DFT results

MnFe in P4/mmm, -3% biaxial strain in the (100) plane
functional: PBEsol
remark: doubtful; without LO-TO splitting
ω$_{max}$(Γ): 218 cm-1

K$_2$SnBr$_6$ in Fm$\bar{3}$m, at 2 GPa
functional: MACE-MPA-0 (machine-learned potential)
remark: without LO-TO splitting
ω$_{max}$(Γ): 221 cm-1

KSrBr3 in P4/mbm
functional: PET-OMAD-S (machine-learned potential)
remark: without LO-TO splitting
ω$_{max}$(Γ): 178 cm-1

fluorite-type BaF$_2$
functional: WC
remark: without LO-TO splitting
ω$_{max}$(Γ): 245 cm-1
measured: highest zone-centre phonon = 240.9 cm⁻¹ (fluorite, single crystal, 300 K, Raman spectroscopy)

Li$_8$PtO$_6$ in R$\bar{3}$
functional: PBEsol
remark: without LO-TO splitting
ω$_{max}$(Γ): 659 cm-1

calcite-type InBO$_3$, -1% biaxial strain in the (0001) plane
functional: PBEsol
remark: without LO-TO splitting
ω$_{max}$(Γ): 1237 cm-1

delta-TiN
functional: LDA
remark: without LO-TO splitting
ω$_{max}$(Γ): 552 cm-1

ordered MoS$_{0.5}$SeTe$_{0.5}$ in P3m1
functional: MACE-MPA-0+D3(BJ) (machine-learned potential)
remark: without LO-TO splitting
ω$_{max}$(Γ): 389 cm-1